Computed values

We ran PET-OMat-S (machine-learned potential) on trigonal MgCd3SSe3 [P3m1, no. 156] and found that its single-crystal elastic constant C44 is 14.38 GPa, its Voigt-Reuss-Hill Poisson ratio ν_VRH is 0.344, its longitudinal wave speed cL in a polycrystal is 3.816 km s⁻¹, its transverse elastic wave velocity in the polycrystal is 1.860 km s⁻¹ and its elastic-constant Debye temperature TD is 204.4 K.
We ran GGA-PBEsol on tetragonal Sn5SSe3Te [I4mm, no. 107] (+2% uniaxial strain parallel to [001]) and found that its strain energy is 2.453 meV atom⁻¹ and its axial stress under uniaxial loading (tensile positive) is 1.397 GPa.
When alpha-trilithium nitride ((0001) biaxial strain, ε∥ = +2%, ε⊥ = 0) is calculated with GGA-PBEsol (remark: without LO-TO splitting), the ω_max(Γ) is 682 cm-1.
We ran HSE06 on tetragonal Ti-Ni compound Ti7Ni [I4/mmm, no. 139] and found that its D(E) averaged from about 0.2 eV below to about 0.2 eV above EF is 0.880 states/eV per atom.
When orthorhombic GeIn2S2Te2 [Pmm2, no. 25] (external pressure of 0.5 GPa) is calculated with r²SCAN+D3(BJ), the cell volume per atom is 25.5 Å3/atom.
When rhombohedral Mn-Pd compound MnPd7 [R-3m, no. 166] is calculated with OFR2, the magnetization M is 0.00 Bohr magnetons per atom.
When rhombohedral Ba-Ag-Au-Bi compound Ba4AgAu2Bi [R3m, no. 160] (ordering with R3m symmetry, 75% of pairs unlike) is calculated with GGA-PBEsol, the ΔEf is -0.63 eV per atom.
When Na2SnBrI3 [I4mm] (at 1.5 GPa) is calculated with N12, the cell volume per atom is 39.1 Å3/atom.
We ran PET-OMAD-S (machine-learned potential) on monoclinic Ge3Sn3Se4Te2 [C2/m, no. 12] and found that its cell volume per atom is 25.6 Å3/atom.
We ran r²SCAN-L on tetragonal Pd-Au-In compound PdAuIn [I4mm, no. 107] (-0.75% uniaxial strain parallel to [001]) and found that its D(E) averaged from about 0.2 eV below to about 0.2 eV above EF is 0.366 states/eV per atom, its mean magnitude of the group velocity on the Fermi surface is 10.32 10⁵ m/s, its strain energy is 0.359 meV atom⁻¹ and its axial stress under uniaxial loading (tensile positive) is -0.514 GPa.
When trigonal SrMnSeO6 [P312, no. 149] is calculated with MACE-MPA-0+D3(BJ) (machine-learned potential), the single-crystal elastic constant C44 is 43.76 GPa, the Voigt-Reuss-Hill Poisson ratio ν_VRH is 0.295, the longitudinal wave speed cL in a polycrystal is 6.065 km s⁻¹, the transverse elastic wave velocity in the polycrystal is 3.269 km s⁻¹ and the elastic-constant Debye temperature TD is 464.1 K.
When PuCo2 [Fd-3m] is calculated with PET-OMat-S (machine-learned potential) (remark: doubtful: the cell is unstable against strain in DFT), the longitudinal wave speed cL in a polycrystal is 2.996 km s⁻¹, the transverse elastic wave velocity in the polycrystal is 1.573 km s⁻¹ and the elastic-constant Debye temperature TD is 219.4 K.
We ran LAK on monoclinic yttrium scandium indium nitride YSc2In2N5 [C2/m, no. 12] (remark: doubtful: it includes the strain energy of another functional's geometry) and found that its relative energy E_rel (reference: Imm2 ordering) is -5.704 meV atom⁻¹.
We ran WC on triclinic Ni-Ag-Cu-Ir compound NiAg2Cu2Ir2 [P1, no. 1] (ordering with P1 symmetry, 46% of pairs unlike) and found that its D(E) averaged from about 0.4 eV below to about 0.4 eV above EF is 0.883 states/eV per atom.
We ran HSE06 on tetragonal scandium silver copper fluoride ScAgCu2F8 [I-4, no. 82] (+1.2% (001) biaxial strain) and found that its largest single-site spin moment (m_max) is 0.849 μB, its strain energy is 1.596 meV atom⁻¹ and its average in-plane stress (tensile positive) is 1.691 GPa.
We ran MACE-MPA-0 (machine-learned potential) on monoclinic Al2InGa5As7Sb [Pm, no. 6] (-0.5% uniaxial strain parallel to [001]) and found that its strain energy is 0.183 meV atom⁻¹ and its axial stress under uniaxial loading (tensile positive) is -0.469 GPa.
We ran rev-vdW-DF2 on trigonal Ga5Al3Se5S3 [P3m1, no. 156] (+0.75% uniaxial strain parallel to [1-100]) and found that its cell volume per atom is 23.9 Å3/atom.
We ran GGA-PBEsol on rhombohedral Zn2HfGeO6 [R3, no. 146] (remark: doubtful) and found that its harmonic average of the effective mass of holes over crystal directions is 3.637 m_0.
We ran r²SCAN+D3(BJ) on triclinic C5H4N2O3Se2 [P-1, no. 2] (external pressure of 2 GPa) and found that its cell volume per atom is 10.6 Å3/atom.
When orthorhombic Zn-Ga-Mg compound Zn2GaMg [Pmma, no. 51] (+2% axial strain along [001] at fixed cross-section) is calculated with MACE-MPA-0 (machine-learned potential), the strain energy is 1.536 meV atom⁻¹ and the axial stress under uniaxial loading (tensile positive) is 1.404 GPa.
When AsS [P63mc] is calculated with PBEsol+D3, the D(E) averaged from about 0.2 eV below to about 0.2 eV above EF is 0.833 states/eV per atom and the mean magnitude of the group velocity on the Fermi surface is 3.668 10⁵ m/s.
When tetragonal YMgAsO [P4/nmm, no. 129] is calculated with r²SCAN, the elastic-constant Debye temperature TD is 335.5 K.
We ran r²SCAN+rVV10 on orthorhombic lead(II) carbonate [Pmmn, no. 59] (external pressure of 8 GPa) and found that its cell volume per atom is 11.0 Å3/atom. Measurements on PbCO3 (Pnma) at ambient pressure find a volume of 13.50 Å³/atom (diffraction).
When triclinic C6H10N22O4 [P-1, no. 2] (external pressure of 1.5 GPa) is calculated with mBJ, the calculated direct gap Eg,dir is 3.411 eV.
When trigonal lead manganese tungsten oxide PbMnWO6 [P312, no. 149] is calculated with LAK, the magnetization M is 0.33 Bohr magnetons per atom.
When orthorhombic Cd2Hg2S2SeTe [Amm2, no. 38] is calculated with LDA (remark: doubtful: it includes the strain energy of another functional's geometry), the ΔEf is -0.36 eV per atom.
We ran HSE06 on tetragonal lithium calcium ruthenium oxide LiCa2RuO6 [I4/m, no. 87] (-0.8% uniaxial strain parallel to [110]) (remark: doubtful: the cells may differ in a second way, such as a distortion that only some of them made, so their differences needn't come from the stated change) and found that its cell volume per atom is 11.1 Å3/atom.
We ran SG4 on monoclinic palladium gold germanide Pd8AuGe2 [C2/m, no. 12] and found that its D(E) averaged from about 0.4 eV below to about 0.4 eV above EF is 0.497 states/eV per atom.
We ran MACE-MPA-0 (machine-learned potential) on orthorhombic Ti-Ta-Cr compound TiTaCr [Imma, no. 74] (remark: without LO-TO splitting) and found that its ω_max(Γ) is 248 cm-1.
When orthorhombic gallium vanadium sulfide GaVS4 [Pnc2, no. 30] is calculated with PET-OMAD-S (machine-learned potential), the lowest Γ-point phonon frequency excluding acoustic modes (imaginary reported as negative) is 42.76 cm-1.
When tetragonal Y-Hf-Pt compound YHfPt2 [P4/mmm, no. 123] is calculated with MS2 (remark: doubtful: it includes the strain energy of another functional's geometry), the ΔEf is -1.05 eV per atom.
We ran B3PW91 on tetragonal barium lithium orthosilicate [I-42m, no. 121] (-2% (100) biaxial strain) and found that its E_onset (α = 10 μm⁻¹) is 8.004 eV, its reflectance at 589 nm is 6.656 %, its refractive index at 589 nm is 1.695, its extinction coefficient at 589 nm is 0.000, its refractive index at 193 nm is 1.894 and its extinction coefficient at 193 nm is 0.000.